Calculated properties

We ran r2SCAN0 on ScNi2 (space group No. 227) and found that its lattice constant a is 6.911 Å. Measurements on ScNi2 (Fd-3m) find a = 6.926 Å (diffraction). We ran DFT-PBEsol on yellow-phase CsSnI3 and found that its lattice constant a is 10.374 Å, its lattice constant b is 4.684 Å and its lattice constant c is 17.571 Å. In experiments on it, a = 10.35, b = 4.763, c = 17.684 Å (300 K, diffraction, on the paper's own axes). We ran r2SCAN+rVV10 on α-SrSiO3 (space group No. 15) and found that its lattice constant a is 12.280 Å, its lattice constant b is 7.114 Å, its lattice constant c is 10.868 Å and its cell angle β is 111.55 degrees. When it is measured, a = 12.305, b = 7.129, c = 10.861 Å (single crystal, single-crystal diffraction, on the paper's own axes). We ran BEEF-vdW on fluorite-type SrCl2 (space group No. 225) and found that its lattice constant a is 7.100 Å. Experimentally, it has a = 6.971 Å (diffraction). We ran HSE06+D3 on CsBi4Te6 (space group No. 12) and found that its lattice constant a is 50.925 Å, its lattice constant b is 4.314 Å, its lattice constant c is 14.219 Å and its cell angle β is 101.41 degrees. Experiment gives it a = 51.92, b = 4.402, c = 14.512 Å (single crystal, 293 K, single-crystal X-ray diffraction, on the paper's own axes). We ran B3LYP on AgAuTe4 (space group No. 13) and found that its lattice constant a is 9.222 Å, its lattice constant b is 5.047 Å, its lattice constant c is 10.322 Å and its cell angle β is 123.68 degrees. Measurements on it find b = 4.478 Å (X-ray structure refinement, on the paper's own axes). We ran RPBE on CsMnBr3 (space group No. 194) and found that its lattice constant a is 8.208 Å and its lattice constant c is 6.721 Å. Measurements on it find a = 7.618 Å (CsNiCl3 type). We ran rev-vdW-DF2 on Heusler Co2MnSi (space group Fm-3m) and found that its lattice constant a is 5.600 Å. Measurements on Co2MnSi (Fm-3m) find a = 5.645 Å (Heusler). We ran revPBE on α-GeSe (space group Pnma) (remark: it relaxed far from the starting structure) and found that its lattice constant a is 16.918 Å, its lattice constant b is 3.909 Å and its lattice constant c is 4.646 Å. Experimentally, it has a = 10.79, b = 3.82, c = 4.38 Å (diffraction, on the paper's own axes). We ran LAK on ScPd (space group No. 221) and found that its lattice constant a is 3.346 Å. Experimentally, it has a = 3.283 Å (experimental lattice constant quoted from earlier work). We ran DFT (r2SCAN) on SrBi2O6 (space group P-31m) and found that its lattice constant a is 5.575 Å and its lattice constant c is 5.363 Å. Experimentally, SrBi2O6 (P-31m) has a = 5.541, c = 5.34 Å (diffraction). When CsCl-type CsAu is calculated with DFT (r2SCAN), the lattice constant a is 4.284 Å. In the lab, it shows a = 4.262 Å (diffraction). When InSb2S4Cl (space group No. 12) is calculated with BEEF-vdW, the lattice constant a is 20.618 Å, the lattice constant b is 3.920 Å, the lattice constant c is 12.023 Å and the cell angle β is 119.29 degrees. In the lab, it shows a = 19.877, b = 3.852, c = 11.484 Å (293 K, X-ray diffraction, on the paper's own axes). We ran revPBE on Cr3B4 (space group Immm) and found that its lattice constant a is 2.951 Å, its lattice constant b is 2.933 Å and its lattice constant c is 13.070 Å. As measured, it has a = 2.952, b = 2.986, c = 13.02 Å (diffraction, on the paper's own axes). When AlB2-type HoB2 is calculated with hybrid DFT (HSE06), the lattice constant a is 3.274 Å and the lattice constant c is 3.815 Å. Measurements on HoB2 (P6/mmm) find a = 3.283, c = 3.815 Å (polycrystal, powder X-ray diffraction). When Li3NiCoMnO6 (space group No. 5) is calculated with DFT-PBE, the lattice constant a is 4.986 Å, the lattice constant b is 8.659 Å, the lattice constant c is 5.046 Å and the cell angle β is 109.33 degrees. We ran HSEsol on LiBH4 (space group Pnma) and found that its lattice constant a is 7.150 Å, its lattice constant b is 4.305 Å and its lattice constant c is 6.484 Å. When CdCl2-type CoCl2 is calculated with optB86b-vdW, the lattice constant a is 3.485 Å and the lattice constant c is 17.147 Å. When it is measured, a = 3.544 Å (CdCl2 type). When minium (Pb3O4) is calculated with DFT (LDA), the lattice constant a is 8.700 Å and the lattice constant c is 6.601 Å. When it is measured, a = 8.815, c = 6.565 Å (minium). We ran optB88-vdW on Rb3Nb2AsSe11 (space group No. 9) and found that its lattice constant a is 15.158 Å, its lattice constant b is 13.309 Å, its lattice constant c is 10.055 Å and its cell angle β is 99.62 degrees. When Cs2AgBiBr6 (space group No. 225) is calculated with SCAN, the lattice constant a is 11.297 Å. Experimentally, it has a = 11.271 Å (double perovskite). We ran DFT (r2SCAN) on CaTa4O11 (space group No. 182) and found that its lattice constant a is 6.222 Å and its lattice constant c is 12.287 Å. Experiment gives it a = 6.23, c = 12.22 Å (calciotantite). When FeTe2O5Br (space group P21/c) is calculated with RPBE (remark: it relaxed far from the starting structure), the lattice constant a is 17.313 Å, the lattice constant b is 6.682 Å, the lattice constant c is 17.834 Å and the cell angle β is 111.23 degrees. We ran PBE+D3 on zircon-type CeVO4 and found that its lattice constant a is 7.308 Å and its lattice constant c is 6.449 Å. Experiment gives CeVO4 (I41/amd) a = 7.354, c = 6.488 Å (diffraction).